Calculated properties

We ran PBEsol on ordered Sn0.5Si0.125Ge0.375 (space group Pm, no. 6) and found that its mean atomic volume is 28.6 Å³/atom.
We ran PBE on Cu2Au2TeSe (space group Amm2) and found that its density of states N(E) averaged over approximately E_F ± 0.2 eV is 0.096 states/eV per atom.
We ran LDA on Ba2LaFe3O9 (space group P-3m1, no. 164) and found that its net magnetic moment μ is 0.63 μB/atom.
When NaO3Cl (space group P21/m, no. 11) is calculated with PBEsol+D3(BJ), the calculated bandgap energy is 5.04 eV.
We ran PBE on filled skutterudite LaRu4As12 (space group Im-3, no. 204) and found that its G_Hill is 72.76 GPa, its aggregate Young's modulus Y (VRH) is 182.3 GPa, its elastic constant C11 is 232.6 GPa, its elastic constant C12 is 68.14 GPa, its elastic constant C44 is 67.06 GPa and its Poisson's ratio (Hill) is 0.253.
When ordered GeS0.25Se0.5Te0.25 (space group Pm, no. 6) is calculated with rev-vdW-DF2, the orientationally averaged effective hole mass (harmonic average) is 0.524 m_e.
When Ag (P63/mmc) is measured, the volume is 18.04 Å³/atom (diffraction). We ran LDA on 4H-Ag (space group P63/mmc, no. 194) (started as P63/mmc) and found that its mean atomic volume is 16.1 Å³/atom.
We ran PBE+U on Rb4MnNi2O6 (space group C2/m, no. 12) and found that its mean atomic volume is 19.8 Å³/atom.
When ordered Si0.5Ge0.25Sn0.25 (space group P-4m2, no. 115) (-1% uniaxial strain along [001]) is calculated with MACE-MPA-0 (machine-learned potential), the E_strained − E_unstrained is 0.478 meV per atom and the uniaxial stress (tension positive) is -0.615 GPa.
We ran PBE on LaLuAl2O6 (space group P-3m1, no. 164) and found that its effective mass of electrons is 0.39 m_e.
In experiments on BiSCl (Pnma), the volume is 25.33 Å³/atom (diffraction). We ran LDA on demicheleite-(Cl) (BiSCl) (space group Pnma) and found that its mean atomic volume is 23.6 Å³/atom.
When TaPbS2 (space group P63/mmc, no. 194) (-2.4% biaxial strain in the (0001) plane, other dimensions held) is calculated with PBEsol (remark: doubtful), the density of states N(E) averaged over approximately E_F ± 0.2 eV is 0.346 states/eV per atom.
When ordered W0.5Mo0.5O3 (space group P4mm, no. 99) is calculated with PBEsol, the enthalpy of formation is -2.10 eV atom⁻¹.
When ordered Ga0.2Al0.8P (space group Imm2, no. 44) (+1% uniaxial strain along [010], other dimensions held) is calculated with GFN1-xTB (tight binding), the E_strained − E_unstrained is 0.832 meV per atom and the uniaxial stress (tension positive) is 1.225 GPa.
When ordered Mg0.5Zn0.5Al2O4 (space group Cm, no. 8) (+1.5% biaxial strain in the (001) plane) is calculated with PBE (remark: doubtful), the orientationally averaged effective hole mass (harmonic average) is 4.165 m_e.
When ordered Cd0.25Zn0.75Se0.75Te0.25 (space group Cm, no. 8) is calculated with Stillinger-Weber (force field), the mean atomic volume is 25.3 Å³/atom.